| crystal | space group | system | theory | remark | result | experiment |
|---|---|---|---|---|---|---|
| WSSe | - | atomically thin sheet | HSE03 | - | computed energy gap 2.20 eV | - |
| K₂Ta₄Cr₂O₁₃ | C2/m | - | PBE+U | - | E_f -2.93 eV atom⁻¹ | - |
| PtNi₂ | P3̄m1 | - | PBE | - | E_f 0.00 eV atom⁻¹ | - |
| HgBr | I4/mmm | - | optB88-vdW | - | hole effective mass mh* harmonically averaged over directions 0.680 m₀ | - |
| ordered Sn₀.₁₂₅Si₀.₈₇₅ | P4̄3m | - | optB88-vdW | - | E_f 0.09 eV atom⁻¹ | - |
| SrCdSn2O6 | R3 | - | PBEsol | - | E_f -1.92 eV atom⁻¹ | - |
| La₅N₄Sb | C2/m | -0.5% biaxial strain parallel to (010) | PET-OMat-S (machine-learned potential) | - | E(ε) − E(0) 0.445 meV atom⁻¹; average in-plane stress (σxx + σyy)/2 (tensile > 0) -0.585 GPa | - |
| PtSn4 | Ccce | -1.5% biaxial strain in the (001) plane | LDA | - | cell length a 6.281 Å; unit-cell edge length b 11.12 Å; length of lattice vector c 6.438 Å; crystallographic density Dx 9.896 g/cm3; average distance from each atom to its closest neighbor 2.764 Å; distance from platinum to the closest atom in its first coordination shell 2.764 Å | PtSn4 (Ccce): a = 6.419 Å (298 K, Bond X-ray diffractometry, on the paper's own axes) |
| KTlBr₂ | P3̄m1 | - | MACE-MPA-0 (machine-learned potential) | - | E_f -1.43 eV atom⁻¹ | - |
| double perovskite La₂CrFeO₆ | R3̄ | [0001] axis strained uniaxially by -1% | AM05 | not the ground state | DOS within ~0.2 eV of EF 0.661 states/eV per atom; spin polarization P close to the Fermi level 13.48 %; maximum atom-resolved spin moment 3.811 μ_B | - |
| Nb₂VN₃ | Immm | at 3 GPa | PW91 | - | DOS within ~0.2 eV of EF 0.564 states/eV per atom; spin polarization P close to the Fermi level 21.50 %; maximum atom-resolved spin moment 0.984 μ_B | - |
| HfMoO₅ | Pm | - | PBE | - | E_f -2.53 eV atom⁻¹ | - |
| Pr₂TiAlO₆ | R3̄ | [0001] axis strained uniaxially by +0.5% | r2SCAN | - | computed energy gap 0.00 eV | - |
| In2AlAs3 | C222 | - | HSE06 | - | computed energy gap 1.18 eV | - |
| Mn₃Fe₈Co | R32 | [11̄00] axis strained uniaxially by -1.5% | PBEsol | - | DOS within ~0.4 eV of EF 1.269 states/eV per atom; E(ε) − E(0) 3.505 meV atom⁻¹; stress along the uniaxial loading direction (positive for tension) -7.584 GPa | - |
| stannite copper cadmium tin selenide | I4̄2m | - | HSE06 | - | computed energy gap 0.61 eV | band gap = 0.96 eV |
| In3GaSe3S | P3m1 | +1% biaxial strain in the (0001) plane | PBE+D3(BJ) | - | mean atomic volume 27.7 Å3/atom | - |
| IrNiSi2 | Pmn21 | - | PBEsol | - | mean atomic volume 13.1 Å3/atom | - |
| Al₃PAs₂ | P3m1 | - | PBE | - | E_f -0.53 eV atom⁻¹ | - |
| 2H-tin disulfide | - | - | PBE+D3(BJ) | - | cell length a 3.667 Å; length of lattice vector c 5.800 Å; crystallographic density Dx 4.494 g/cm3; average distance from each atom to its closest neighbor 2.582 Å; distance from tin to the closest atom in its first coordination shell 2.582 Å; maximum first-shell bond length around tin 2.582 Å | a = 3.65, c = 5.88 Å (hexagonal), density = 4.5 g/cm³ (hexagonal) |
| ordered Si₀.₅Ge₀.₅ | Cm | +1.5% shear deformation between [010] and [001] | PET-MAD-S 1.6 (machine-learned potential) | - | E(ε) − E(0) 0.706 meV atom⁻¹; τ_shear 0.668 GPa | - |
| ordered Cd₀.₅Zn₀.₅Te | P3m1 | -1.5% biaxial strain parallel to (0001) | bond-order (force field) | - | E(ε) − E(0) 2.558 meV atom⁻¹; average in-plane stress (σxx + σyy)/2 (tensile > 0) -1.004 GPa | - |
| KFeSSe | Cc | - | PBEsol | not the ground state | magnetic moment 0.66 μB/atom | - |
| ordered Sn₀.₂₅Ge₀.₅Si₀.₂₅O₂ | Cmm2 | - | PBE | - | bulk modulus B 208 GPa | - |
| scandium aluminate (ScAlO₃) | - | atomically thin sheet | PBEsol+SOC | - | computed energy gap 2.23 eV | - |
| Rb2CaMnF6 | P4/mmm | - | r2SCAN | - | maximum atom-resolved spin moment 4.610 μ_B | - |
| ScAlN2 | R-3m | - | TPSS | - | E_f -1.60 eV atom⁻¹ | - |
| ordered Ba₀.₅Sr₀.₅HfO₃ | Amm2 | +2% biaxial (001) strain at constant perpendicular cell length | LDA | doubtful | hole effective mass mh* harmonically averaged over directions 1.365 m₀ | - |
| HfZr2NbO8 | P-4m2 | - | PBEsol | doubtful | DOS within ~0.4 eV of EF 0.253 states/eV per atom | - |
| rhombohedral double perovskite Ba₂BiTaO₆ | - | -1% biaxial strain parallel to (0001) | revTPSS | - | computed minimum direct band gap 2.560 eV | Ba2BiTaO6 (R-3): band gap = 3.2 eV (film, 40 nm, optical absorption) |
| silver metavanadate (AgVO₃) | Fd3̄m | - | PBE | - | G_Hill 31.15 GPa; E_VRH 87.10 GPa; C11 164.7 GPa; C12 131.2 GPa; C44 47.07 GPa | - |
| KCeCo₂O₆ | P4/mmm | - | MACE-MPA-0 (machine-learned potential) | - | mean atomic volume 11.2 Å3/atom | - |